Q: What does PBE0 give for K2CuIn3Se6 (potassium copper indium selenide) [C2/c] (using the r2SCAN-rVV10 relaxed structure)?
A: The calculated smallest direct gap is 2.50 eV.

Task: estimate the r2SCAN0 result for Ba4Ga4SnSe12 (barium gallium tin selenide) [P-42_1c] (using the r2SCAN-rVV10 relaxed structure).
Answer: calculated smallest direct gap 3.36 eV
When it is measured, the band gap is 2.16 eV (tetragonal).

Task: estimate the HSE06 result for chalcopyrite AgFeSe2 (structure relaxed at the r²SCAN level).
Answer: calculated smallest direct gap 1.81 eV

Task: estimate the LC-ωPBE result for Sm4GaSbS9 [Aea2] (structure relaxed at the r²SCAN level) (remark: 4f levels left out).
Answer: calculated smallest direct gap 7.92 eV
Experimentally, it has an optical gap of 2.23 eV (orthorhombic).

Q: What does PBE0 give for alpha-SnSe [Pnma]?
A: The calculated smallest direct gap is 2.06 eV.
Measurements on it find a smallest direct gap of 1.05 eV (orthorhombic layered Pmcn, 300 K, polarised white-light reflection/transmission).

Q: What does PBEsol-1/2 give for LaSbS2Br2 [P2_1/c] (using the r2SCAN-rVV10 relaxed structure)?
A: The calculated smallest direct gap is 3.17 eV.

Task: estimate the an optimally tuned hybrid result for DyNiSb (dysprosium nickel antimonide) [F-43m] (structure relaxed at the r²SCAN level) (remark: 4f levels left out).
Answer: calculated smallest direct gap 1.48 eV

Task: estimate the SCAN result for beryl (Be3Al2Si6O18).
Answer: calculated smallest direct gap 6.19 eV
Experimentally, Be3Al2Si6O18 (P6/mcc) has a band gap of 8.9 eV (single crystal, 300 K, estimate from VUV reflection and luminescence excitation spectra).

Task: estimate the rVV10 result for trirutile nickel tantalate.
Answer: calculated smallest direct gap 1.60 eV

Task: estimate the LDA result for aragonite CaCO3 [Pnma].
Answer: calculated smallest direct gap 4.04 eV

Task: estimate the B3LYP result for Cs2SnP2Se6 [P2_1/c] (remark: it relaxed far from the starting structure).
Answer: calculated smallest direct gap 3.16 eV
Experiment gives it a band gap of 2.06 eV (monoclinic).

Q: What does r2SCAN-L give for wurtzite cadmium(II) selenide?
A: The calculated smallest direct gap is 0.90 eV.
Experiment gives CdSe (P63mc) a band gap of 1.73 eV (wurtzite).

Task: estimate the LAK result for half-Heusler YNiSb (structure relaxed at the r²SCAN level).
Answer: calculated smallest direct gap 1.36 eV

Q: What does HSE06 give for α-caesium chloride (using the r2SCAN-rVV10 relaxed structure)?
A: The calculated smallest direct gap is 6.66 eV.
In experiments on it, the band gap is 8.4 eV (approximate, exciton absorption not clearly separated, optical absorption).

Q: What does r²SCAN give for Li2In2GeSe6 [Cc]?
A: The calculated smallest direct gap is 1.63 eV.
In the lab, it shows a band gap of 2.3 eV (powder).

Q: What does evGW0 give for Ba3InS4Cl [I4/mcm] (using the r2SCAN-rVV10 relaxed structure)?
A: The calculated smallest direct gap is 4.88 eV.